Computed values

Calculations on monocalcium gallate (P2_1, monoclinic) with DFT-PBEsol yield a hole effective mass (harmonic mean over directions) of 1.718 m_e, a G_VRH of 36.03 GPa, a VRH Young's modulus of 87.16 GPa, a ν_VRH of 0.210 and a polycrystalline longitudinal elastic wave velocity v_l of 4.772 km/s. Calculations on Tl2ZrF6 (P-3m1) (+2% biaxial strain in the (0001) plane) with SevenNet-l3i5 (machine-learned potential) yield a cell volume per atom of 19.8 Å³ per atom. When unstrained GaAs (F-43m) is measured, the volume is 22.59 Å³/atom (diffraction). With Tersoff (force field), we obtain for SC16 gallium(III) arsenide (Pa-3, cubic) (uniaxial [001] strain of +3%) a cell volume per atom of 20.8 Å³ per atom. Calculations on Ca4 S5 Se1 (Cm, monoclinic) with DFT-PBEsol yield an E_form of -1.60 eV atom⁻¹. Calculations on ZnHg4Se5 (I-4m2) with DFT-PBEsol yield a cell volume per atom of 27.4 Å³ per atom. With DFT-r2SCAN, we obtain for Al1 Ca1 Cl5 F1 In1 (P1, triclinic) a volumetric mass density of 2.673 g/cc, a mean nearest-neighbor separation of 2.286 Å, a cell length a of 6.349 Å, a b of 6.351 Å, a length of lattice vector c of 6.532 Å and an avg. NN distance (F) of 1.767 Å. With DFT-PBEsol, we obtain for Al1 Ga1 Se3 (R3c, rhombohedral) (remark: without LO-TO splitting) a highest-frequency Γ mode without LO–TO splitting of 306 cm-1. With PET-OMAD-S (machine-learned potential), we obtain for Mg2 Rb2 Sn1 Te4 (C2/m, monoclinic) a G_VRH of 11.82 GPa, a VRH Young's modulus of 29.61 GPa, a ν_VRH of 0.252, a polycrystalline longitudinal elastic wave velocity v_l of 2.826 km/s, a transverse acoustic velocity v_T in polycrystalline form of 1.627 km/s and a θ_D from elastic constants of 164.3 K. With PET-MAD-S 1.6+D3(BJ) (machine-learned potential), we obtain for C3 Ge2 Ti1 (P6_3mc, hexagonal) a lowest q = 0 optical phonon frequency ν_opt (minus sign if imaginary) of 60.09 cm-1, an isotropic average of the lattice thermal conductivity tensor at 300 K of 106.8 W/mK, a κ_L perpendicular to c at 300 K of 129.1 W/mK, a c-axis lattice thermal conductivity at 300 K of 62.30 W/mK and a directionally averaged lattice thermal conductivity at 300 K without isotope scattering of 213.6 W/mK. With WC, we obtain for Au1 Mo1 Zr2 (Fm-3m, cubic) (in the unit cell of Ti2MoAu) a density of states N(E) averaged over approximately E_F ± 0.2 eV of 0.673 states/eV per atom and an average v_F of 4.645 10⁵ m/s. Calculations on As4 Ba2 Mn1 O2 Ti3 (Fmmm, orthorhombic) with PET-OMat-S (machine-learned potential) yield a G_VRH of 33.77 GPa, a VRH Young's modulus of 85.63 GPa, an ω_max(Γ) of the simulation cell of 493.1 cm-1, a ν_VRH of 0.268, a polycrystalline longitudinal elastic wave velocity v_l of 4.419 km/s and a transverse acoustic velocity v_T in polycrystalline form of 2.488 km/s. Calculations on Al1 Ga2 N4 Y1 (I-4, tetragonal) with DFT-PBEsol yield a θ_D from elastic constants of 483.4 K. With optB86b-vdW, we obtain for Pt2 S8 Se2 Sn3 (P3m1, trigonal) (remark: doubtful: the gap is so narrow that the bands may be inverted) a hole effective mass (harmonic mean over directions) of 1.517 m_e. With PBEsol+SOC, we obtain for Cd3 Cu2 O6 Zn1 (C2, monoclinic) a net magnetic moment μ of 0.14 μ_B/atom. With DFT-r2SCAN, we obtain for MgZn4Te2Se3 (Cm) (remark: doubtful: two programs disagree under PBEsol) a hole effective mass (harmonic mean over directions) of 0.424 m_e. With Stillinger-Weber (force field), we obtain for Zn4SSe2Te (P-4m2) a G_VRH of 34.48 GPa, a VRH Young's modulus of 91.01 GPa, a second-order elastic constant C11 of 142.0 GPa, a second-order elastic constant C12 of 53.34 GPa, a second-order elastic constant C13 of 64.83 GPa and a second-order elastic constant C33 of 109.9 GPa. With DFT-PBEsol, we obtain for K2ScSbS4 (P2/m) an E_form of -1.28 eV atom⁻¹. Calculations on CaAg2SiSe4 (I222) with DFT-r2SCAN yield a hole effective mass (harmonic mean over directions) of 0.334 m_e. Calculations on Zn2PbGeP4 (I-4) with DFT-r2SCAN (remark: doubtful) yield a CBM effective mass of 0.34 m_e. With MACE-MPA-0 (machine-learned potential), we obtain for MgCd3SeTe3 (Amm2) a cell volume per atom of 34.5 Å³ per atom. Calculations on LiHSe (Cc) with TASK yield a theoretical band gap of 4.47 eV. Calculations on Al2 Ni1 Sc1 (Cmcm, orthorhombic) with DFT-r2SCAN yield a density of states N(E) averaged over approximately E_F ± 0.2 eV of 0.387 states/eV per atom, a G_VRH of 72.85 GPa, a VRH Young's modulus of 180.0 GPa, a ν_VRH of 0.235, a polycrystalline longitudinal elastic wave velocity v_l of 7.123 km/s and a transverse acoustic velocity v_T in polycrystalline form of 4.191 km/s. With mBEEF, we obtain for Ca4 F3 H5 (P-43m, cubic) a cell volume per atom of 14.0 Å³ per atom. Calculations on Ag1 In3 Rh2 (P4/mmm, tetragonal) with DFT-r2SCAN yield an E_form of -0.32 eV atom⁻¹.